With SG4, we obtain for SrCaNBr (P-3m1) an orientationally averaged effective hole mass (harmonic average) of 3.799 m_0, a G_VRH of 32.85 GPa, a Young's modulus (Voigt–Reuss–Hill average) of 81.91 GPa, an elastic constant C11 of 104.4 GPa and an elastic constant C12 of 34.72 GPa. Calculations on pyrophyllite dehydroxylate (Al2O11Si4) ((001) biaxial strain, ε = +2.25%) with HSE06+D3(BJ) yield a calculated E_gap of 6.02 eV. With r2SCAN+D3(BJ), we obtain for rhombohedral ClHSZr (R3m, No. 160) (-2.4% uniaxial strain parallel to [1-100]) a volume of 16.7 A^3/atom. With GW (G₀W₀@HSE06), we obtain for tetragonal Al2Se4Te (I4/m, No. 87) (-1% uniaxial strain parallel to [110]) a calculated E_gap of 2.74 eV. With HSE06, we obtain for trigonal Al2Co2Si (P-3m1, No. 164) (+2% uniaxial strain parallel to [0001]) (remark: without LO-TO splitting) a maximum zone-center phonon frequency (no LO-TO splitting) of 392 cm^-1. Calculations on cubic Lu3OY (Pm-3m, No. 221) (under 0.5 GPa pressure) with r2SCAN yield a volume of 22.4 A^3/atom. Calculations on Ni2In3 (P-3m1) (+2% biaxial strain in the (11-20) plane) with HSE06 yield a calculated E_gap of 0.00 eV. Calculations on rhombohedral SSe2Sn5Te2 (R3m, No. 160) with PET-OMAD-S (machine-learned potential) (remark: without LO-TO splitting) yield a maximum zone-center phonon frequency (no LO-TO splitting) of 188 cm^-1. Calculations on ZrNb2ReS8 (P3m1) (+1.6% biaxial strain in the (0001) plane, other dimensions held) with PBEsol+DMFT yield a calculated E_gap of 0.00 eV. Calculations on thortveitite-type cadmium pyrovanadate with evGW0@r2SCAN yield a calculated E_gap of 4.88 eV. With HSE06, we obtain for Ga2C (P63/mmc) a volume of 13.7 A^3/atom. With HSE06, we obtain for rhombohedral Hg2Mg2S5Zn (R3m, No. 160) ((11-20) biaxial strain, ε = -0.75%) a lattice parameter c of 49.21 Å, a mass per unit volume of 4.826 g/cm3, a mean distance to the closest neighbouring atom of 2.445 Å, a smallest first-neighbour distance of magnesium of 2.439 Å, a maximum distance from Mg to its first-shell neighbors of 2.454 Å and a relative change in the (11-20) interplanar spacing of 0.723 %. Calculations on chalcopyrite BeP2Si with PET-OMAD-S (machine-learned potential) yield a volume of 16.5 A^3/atom. With GFN1-xTB (tight binding), we obtain for anti-CdI2-type dititanium oxide (remark: without LO-TO splitting) a maximum zone-center phonon frequency (no LO-TO splitting) of 345 cm^-1. Calculations on cubic AlNbO4 (aluminum niobate) (F-43m, No. 216) (under 8 GPa pressure) with PBEsol yield a minimum optical phonon frequency ω_min at the Γ point (imaginary modes negative) of -152.1 cm^-1, an orientationally averaged electronic relative permittivity ε_r,∞ of 2.316, a directionally averaged long-wavelength refractive index of 1.522 and a linear birefringence (e-ray index minus o-ray index) of 0.000. Calculations on trigonal GeMn5 (P-3m1, No. 164) with revTPSS yield a D(E) averaged from about 0.2 eV below to about 0.2 eV above E_F of 0.935 states/eV per atom, a spin polarisation near the Fermi level of -32.78 % and a largest local magnetic moment (spin contribution) of 3.406 μB. With AM05, we obtain for trigonal Al2BaHg2Sc (P-3m1, No. 164) a calculated E_gap of 0.00 eV. Calculations on hexagonal CoB (cobalt monoboride) (P-6m2, No. 187) with r2SCAN yield a D(E) averaged from about 0.2 eV below to about 0.2 eV above E_F of 0.400 states/eV per atom and an average electron speed at the Fermi level of 2.259 10⁵ m/s. With rMS-RPBEl, we obtain for NiCuTe (F-43m) a volume of 16.3 A^3/atom. Calculations on monoclinic SrAl2O4 (strontium aluminate) (P21/m, No. 11) with HSE06 yield a B_0 of 156 GPa. Calculations on LaAlSe2 (P21/m) with r2SCAN yield an orientationally averaged effective hole mass (harmonic average) of 0.440 m_0. Calculations on Sn2GeSiO8 (C2/m) with r2SCAN yield a formation enthalpy of -2.05 eV per atom. Calculations on tetragonal Ta2VW (P4/mmm, No. 123) with PBEsol yield a volume of 16.0 A^3/atom. With PBEsol, we obtain for monoclinic GePd8Sn (C2/m, No. 12) a D(E) averaged from about 0.4 eV below to about 0.4 eV above E_F of 0.503 states/eV per atom, a G_VRH of 42.55 GPa, a Young's modulus (Voigt–Reuss–Hill average) of 117.5 GPa, a highest phonon frequency at q = 0 for the cell used in the calculation of 262.1 cm^-1, a ΔE_mix vs. Cmmm Pd4Sn and Cmmm Pd4Ge of 22.24 meV per atom and a ν_VRH of 0.381. With HSE06, we obtain for rhombohedral GeLa2Rh3 (R-3m, No. 166) ((0001) plane strained biaxially by -4.5%, remaining dimensions unchanged) (remark: without LO-TO splitting) a maximum zone-center phonon frequency (no LO-TO splitting) of 305 cm^-1. With r2SCAN+D3(BJ)-ATM, we obtain for Al4SiC4 (P63mc) (+0.75% uniaxial strain along [11-20]) a volume of 11.2 A^3/atom. In the lab, unstrained Al4SiC4 (P63mc) shows a volume of 11.20 Å³/atom (298 K, diffraction). With HSE06, we obtain for Sc3Si5 (P-62m) (remark: without LO-TO splitting) a maximum zone-center phonon frequency (no LO-TO splitting) of 434 cm^-1. With HISS+SOC, we obtain for tetragonal Li2O4PTl (I-42m, No. 121) a volume of 12.4 A^3/atom. With PET-OMAD-S (machine-learned potential), we obtain for monoclinic Nb10PbSn (C2/m, No. 12) (-2.25% uniaxial strain parallel to [100]) a volume of 18.1 A^3/atom. Calculations on hexagonal Mn3Sn (P63/mmc, No. 194) with r2SCAN yield a mass per unit volume of 7.133 g/cm3, a mean distance to the closest neighbouring atom of 2.829 Å, an a-axis lattice constant of 5.754 Å, a lattice parameter c of 4.604 Å and a mean bond length between the Sn site and its 12 nearest neighbours of 2.868 Å. In the lab, Mn3Sn (P63/mmc) shows a = 5.66, c = 4.52 Å (Ni3Sn (D0_19) type, single-phase alloy near 21.4 at.% Sn, X-ray diffraction). Calculations on CdZn3Se4 (Pmm2) with HSE06 yield a volume of 24.5 A^3/atom. With SCAN+rVV10, we obtain for tetragonal CaCrMnP2 (I-4m2, No. 119) a D(E) averaged from about 0.2 eV below to about 0.2 eV above E_F of 0.432 states/eV per atom, a spin polarisation near the Fermi level of -19.63 % and a largest local magnetic moment (spin contribution) of 1.982 μB.